DFT results

* Sr2FeN2 (space group P-1): r2SCAN calculated band-gap energy 0.39 eV
* Hf4C3Sb (space group P63/mmc), (0001) surface: r2SCAN γ_surf 1.35 J/m²
* K₂Mn₂Si₃O₉ (space group Pc, #7): r2SCAN largest atom-resolved magnetic moment 4.14 μB, spontaneous magnetization 0.00 T, energy of the lowest non-ferromagnetic order relative to the ferromagnetic state -4 meV per magnetic atom
* FeSi-type OsSi, (110)-oriented surface: r2SCAN electron work function 5.34 eV
* Ag2GeSeS2 (space group Cmc21), (100) surface: r²SCAN+rVV10 γ_surf 0.31 J/m²
* Ti₅TaCo₄ (space group P4/mmm, #123): r²SCAN+DMFT at 600 K with a fixed double counting, paramagnetic gap in the paramagnetic DMFT spectral function 0.0 eV, largest instantaneous local magnetic moment along one axis from DMFT 1.60 μB, maximum persistent local moment μ_loc (one Cartesian component, paramagnetic DMFT) 0.44 μB
* Fe2AuGaTe4 (space group I-42m): HSE06 fit to orders, Monte Carlo (remark: classical, and 321 K with the quantum factor) Néel temperature from HSE06 energy mapping 214 K
* Fe₉Ti₃O₁₆ (space group P1̄, #2): r²SCAN+U volume per atom 11.1 Å³ per atom
* SrLaAu₃ (space group Cmcm, #63), (101)-oriented surface: r2SCAN γ_surf 0.74 J/m²
* GdNi₄Cd (space group F4̄3m, #216): r2SCAN rigidity modulus 65 GPa, modulus of elasticity 168 GPa
* BaYCuTe₃ (space group Cmcm, #63): r²SCAN+rVV10 volume per atom 31.0 Å³ per atom [lab value: volume 30.44 Å³/atom (diffraction)]
* (SOF₃)(PF₆) (space group Pnma, #62): HSE06+D3 calculated direct band gap 7.39 eV, volumetric mass density 2.63 g cm⁻³, energy relative to competing phases 71 meV atom⁻¹
* CaAl2Si2 (space group P-3m1): r2SCAN volume per atom 21.1 Å³ per atom [lab value: volume 21.11 Å³/atom (diffraction)]
* NdZnSn (space group P6₃/mmc, #194): r2SCAN (remark: 4f moments left out) total magnetic moment per atom 0.00 μ_B/atom
* BaAu₂Cd₅ (space group Immm, #71): r2SCAN volume per atom 24.6 Å³ per atom
* Li2CaI4 (space group P4122): diffusion Monte Carlo on cohesion (with LDA's fixed nodes) cohesive energy E_coh from diffusion quantum Monte Carlo 3.115 eV per atom